1. AlB2-type TaB$_2$ (No. 191), W substituting for Ta, 1 in 8: LDA DOS within ~0.4 eV of E$_F$ 0.315 states/eV per atom
2. O4 Ti1 W1 (100) (No. 51), 3.9 Å film: PBEsol DOS within ~0.2 eV of E$_F$ 0.195 states/eV per atom
3. Si2 Ti1 V1 (010) (No. 65), 6.3 Å film: PBE (remark: doubtful: it includes the strain energy of another functional's geometry) specific surface energy 1.27 J/m²
4. Ca2 Ga1 Sn1 (No. 38), neutral Ga-on-Sn antisite, 28-atom cell, from the pure elements: PBEsol E$_{form}$ 0.67 eV
5. ordered TiSi$_{0.75}$Ge$_{0.25}$ (No. 65), Sc substituting for Ti (site 1 of 2), 12.5% Sc: LDA lattice parameter a 7.317 Å, b 8.342 Å, c lattice constant 3.769 Å, mean dopant–neighbour distance over the 12 closest atoms 2.778 Å, volume change per atom 1.844 %
6. MnFe2Al (Immm), under +0.75% of biaxial strain in the (100) plane ({110} on the underlying cubic axes): PBEsol lattice parameter a 3.945 Å, b 3.990 Å, c lattice constant 5.628 Å
7. ordered Hf$_{0.5}$Ti$_{0.5}$Si$_2$ (110) (No. 22), 8.5 Å film: PBEsol (remark: doubtful: it includes the strain energy of another functional's geometry) specific surface energy 2.46 J/m²
8. Ba1 Cs1 I3 (No. 62): vdW-DF-C09 (remark: doubtful: the result may have an error that comes from the set-up or the analysis) conduction-band effective mass 0.65 m₀
9. Li2 Mg1 Mn3 O8 (No. 166), neutral vacancy on the Li sublattice, 28-atom cell: r2SCAN net spin magnetisation per cell 17 μ_B, largest local magnetic moment (spin contribution) 2.896 μ_B
10. rock-salt LaSe (110) (No. 225), 8.5 Å film: r2SCAN specific surface energy 0.97 J/m²
11. BAl2InSb2As2 (Amm2): PBE (remark: doubtful: it includes the strain energy of another functional's geometry) ΔH$_f$ 0.05 eV atom⁻¹
12. Cd1 Hg1 Se3 Zn1 (11$\bar{2}$0) (No. 156), 8.4 Å film: PBEsol E$_{vac}$ − E$_{VBM}$ 5.58 eV
13. La1 Sb1 Te1 (No. 129): r2SCAN+D3(BJ) (remark: doubtful) DOS within ~0.4 eV of E$_F$ 0.174 states/eV per atom
14. γ-TiAl (No. 123): PBE lattice parameter a 2.826 Å, c lattice constant 4.064 Å, density 3.829 g/cm^3, ⟨d$_{NN}$⟩ 2.826 Å, shortest interatomic distance 2.826 Å; vs experiment: TiAl (tetragonal P4/mmm): a = 2.831, c = 4.067 Å (phase in multiphase Ta-doped Ti-Al alloy, XRD Rietveld refinement); TiAl (γ, P4/mmm): density = 3.83 g/cm³
15. MgO (Fm-3m), neutral O vacancy, 32-atom cell, Mg-rich: PET-OMat-S (machine-learned potential) E$_{form}$ 1.47 eV
16. GaAl4P5 (Imm2), neutral P-on-Al antisite (site 2 of 2), 30-atom cell, from the pure elements: PET-OMat-S (machine-learned potential) E$_{form}$ 2.89 eV
17. N5 Sc4 Y1 (110) (No. 87), 5.1 Å film: LAK E$_{vac}$ − E$_{VBM}$ 4.18 eV
18. B2 TiRu (No. 221): PET-OMAD-S (machine-learned potential) average volume per atom 14.1 Å3/atom; vs experiment: volume = 14.47 Å³/atom (diffraction)
19. spinel Y$_2$ZnSe$_4$, Zr substituting for Y, 12.5% Zr: PBEsol lattice parameter a 11.28 Å, mean dopant–neighbour distance over the 6 closest atoms 2.706 Å, volume change per atom -1.586 %
20. PtSSe (P3m1), Al substituting for Pt (next to 6 Se), 1 in 8: vdW-DF-cx (remark: doubtful) net spin magnetisation per cell 0.002 μ_B, largest local magnetic moment (spin contribution) 0.000 μ_B
21. HfC, (001) film, about 14 Å thick, with Ti for the outermost Hf: PBEsol ⟨d$_{NN}$⟩ 2.204 Å, thickness d from the bottommost to the topmost atom 11.39 Å, substituent–host NN distance in the slab 2.069 Å
22. Zr2TiN3 (P-3m1), (10-10) surface, 10.9 Å film: SevenNet-l3i5 (machine-learned potential) specific surface energy 2.21 J/m²
23. Hf1 Se1 Te1, P substituting for Se in a sheet, 1 in 12: PBEsol WF 4.95 eV
24. Cd2 Cl6 Hg1 (No. 12), atomically thin sheet, 1 layer: PBE+D3(BJ) cleavage energy 0.19 J/m²
25. ordered MoTe$_{0.5}$S$_{0.5}$Se, atomically thin sheet: r2SCAN ⟨d$_{NN}$⟩ 2.499 Å, thickness d from the bottommost to the topmost atom 3.857 Å, lattice parameter a 6.654 Å, b 11.55 Å, mean separation ⟨d⟩ between sulfur and its 3 closest neighbors 2.404 Å, mean separation ⟨d⟩ between tellurium and its 3 closest neighbors 2.722 Å
26. TiRuNiAl (P4mm), (110) surface, 8.6 Å film: PBEsol specific surface energy 2.11 J/m²
27. Ca1 Co4 Si4 Zr1 (010) (No. 12), 3.8 Å film: PBEsol WF 4.32 eV
28. rutile VO$_2$ (No. 136): WC average volume per atom 9.7 Å3/atom; vs experiment: volume = 9.77 Å³/atom (diffraction)
29. Hf1 Ni1 Si2 (No. 31), Pd substituting for Ni, 25% Pd: PBE DOS within ~0.4 eV of E$_F$ 0.310 states/eV per atom
30. CdO (Fm-3m): r2SCAN (remark: doubtful: the gap is so narrow that the bands may be crossed or inverted) computed band gap E$_g$ 0.04 eV; vs experiment: band gap = 0.84 eV (rocksalt, 300 K, indirect)
31. α-quartz GeO2 (P3221), (0001) surface, 5.7 Å film: PBE+D3(BJ) CBM depth below vacuum 6.20 eV
32. ordered PdGe$_{0.5}$Si$_{0.5}$ (100) (No. 31), 3.5 Å film: PBE specific surface energy 1.08 J/m²